PbSnSb₂ [R3m] by PBE+D3(BJ) (remark: without LO-TO splitting) -> highest zone-center phonon 194 cm⁻¹
rutile TiO2 [P42/mnm], +1.5% uniaxial strain along [110] by GGA-PBEsol (remark: without LO-TO splitting) -> highest zone-center phonon 780 cm⁻¹; vs lab value: unstrained TiO2 (rutile, P42/mnm): highest zone-centre phonon 826 cm⁻¹ (single crystal, B2g mode)
MnFePdPt [Pmm2] by PET-OMat-S (machine-learned potential) (remark: not the ground state; without LO-TO splitting) -> highest zone-center phonon 225 cm⁻¹
In₃Ga₂P₄As [R3m] by MACE-MPA-0 (machine-learned potential) (remark: without LO-TO splitting) -> highest zone-center phonon 339 cm⁻¹
Cu₂CaSnSe₄ [I4̄2m] by PET-OMAD-S+D3(BJ) (machine-learned potential) (remark: doubtful: it relaxed to a cell whose proportions differ from the given one's by over 8%; without LO-TO splitting) -> highest zone-center phonon 246 cm⁻¹
ordered GaP₀.₅As₀.₅ [P3m1], +3% [112̄0]/[11̄00] shear strain by PET-OMat-S+D3(BJ) (machine-learned potential) (remark: without LO-TO splitting) -> highest zone-center phonon 347 cm⁻¹
ordered InAs₀.₅P₀.₅ [P4̄m2], uniaxially strained by +1% along [001] by PET-OMAD-S (machine-learned potential) (remark: without LO-TO splitting) -> highest zone-center phonon 296 cm⁻¹
Al2SeS [P-6m2] by PBE+D3(BJ) (remark: without LO-TO splitting) -> highest zone-center phonon 483 cm⁻¹
YbSi [Cmcm] by GGA-PBEsol (remark: without LO-TO splitting) -> highest zone-center phonon 395 cm⁻¹
Ge₂Sc₂STe₄ [Cm] by PET-OMat-S (machine-learned potential) (remark: without LO-TO splitting) -> highest zone-center phonon 231 cm⁻¹
wurtzite InN [P6₃mc], uniaxially strained by -1.5% along [0001] by GGA-PBE (remark: without LO-TO splitting) -> highest zone-center phonon 543 cm⁻¹; vs lab value: InN (F-43m): highest zone-centre phonon 457 cm⁻¹ (film, Raman scattering)
K₂VNbO₆ [Fm3̄m] by SevenNet-0 (machine-learned potential) (remark: without LO-TO splitting) -> highest zone-center phonon 804 cm⁻¹
Sc3SbSe3Te3 [Pm] by r2SCAN+rVV10 (remark: without LO-TO splitting) -> highest zone-center phonon 269 cm⁻¹
TiSi₃O₈ [P3] by GGA-PBE (remark: without LO-TO splitting) -> highest zone-center phonon 1192 cm⁻¹
In₂GaP₃ [I4̄m2] by SevenNet-0 (machine-learned potential) (remark: without LO-TO splitting) -> highest zone-center phonon 324 cm⁻¹
K₂GeBr₆ [P4/mnc] by PET-MAD-S 1.6 (machine-learned potential) (remark: without LO-TO splitting) -> highest zone-center phonon 221 cm⁻¹
TiNi [P4/mmm] by MEAM (force field) (remark: without LO-TO splitting) -> highest zone-center phonon 234 cm⁻¹
ordered Ta₀.₅Nb₀.₅P [Pmmn] by SevenNet-l3i5 (machine-learned potential) (remark: without LO-TO splitting) -> highest zone-center phonon 385 cm⁻¹
MgCl₂ [Fm3̄m] by PBE+D3(BJ) (remark: without LO-TO splitting) -> highest zone-center phonon 219 cm⁻¹
rock-salt RbCl, at a pressure of 0.5 GPa by PET-OMat-S (machine-learned potential) (remark: without LO-TO splitting) -> highest zone-center phonon 110 cm⁻¹; vs lab value: RbCl (Fm-3m): highest zone-centre phonon 118 cm⁻¹ (film, far-infrared transmission)
TaFeAl10 [P312] by PET-OMat-S (machine-learned potential) (remark: without LO-TO splitting) -> highest zone-center phonon 394 cm⁻¹
t-Se by MS2 (remark: without LO-TO splitting) -> highest zone-center phonon 249 cm⁻¹; vs lab value: highest zone-centre phonon 236 cm⁻¹ (chain-structured selenium, powder, Raman spectroscopy)
rhombohedral MoS₂ by PBE+D3(BJ) (remark: without LO-TO splitting) -> highest zone-center phonon 463 cm⁻¹; vs lab value: MoS2 (P63/mmc): highest zone-centre phonon 470 cm⁻¹ (300 K, infrared reflectivity)
zinc-blende HgSe by PET-MAD-S 1.6 (machine-learned potential) (remark: without LO-TO splitting) -> highest zone-center phonon 112 cm⁻¹; vs lab value: highest zone-centre phonon 133 cm⁻¹ (90 K, Raman scattering)
BaSrZrGeO₆ [F4̄3m] by rigid-ion Morse (force field) (remark: without LO-TO splitting) -> highest zone-center phonon 909 cm⁻¹
BN, freestanding sheet by r²SCAN (remark: without LO-TO splitting) -> highest zone-center phonon 1363 cm⁻¹
NaAgSc₂Te₄ [P4/mmm] by PET-OMAD-S (machine-learned potential) (remark: without LO-TO splitting) -> highest zone-center phonon 244 cm⁻¹
AgCo₃ [Pmmm] by EAM (force field) (remark: without LO-TO splitting) -> highest zone-center phonon 277 cm⁻¹
MoCoSi [F4̄3m] by SevenNet-0 (machine-learned potential) (remark: without LO-TO splitting) -> highest zone-center phonon 292 cm⁻¹
MoSiC2 [P3m1] by PET-OMat-S (machine-learned potential) (remark: without LO-TO splitting) -> highest zone-center phonon 783 cm⁻¹
NiSi [Pmmn], biaxially strained by -1.2% in the (100) plane by PET-MAD-S 1.6 (machine-learned potential) (remark: without LO-TO splitting) -> highest zone-center phonon 443 cm⁻¹; vs lab value: NiSi (Pnma): highest zone-centre phonon 398 cm⁻¹ (film, Raman scattering at room temperature)
GaAlSe₃ [R3̄] by MACE-MPA-0 (machine-learned potential) (remark: without LO-TO splitting) -> highest zone-center phonon 268 cm⁻¹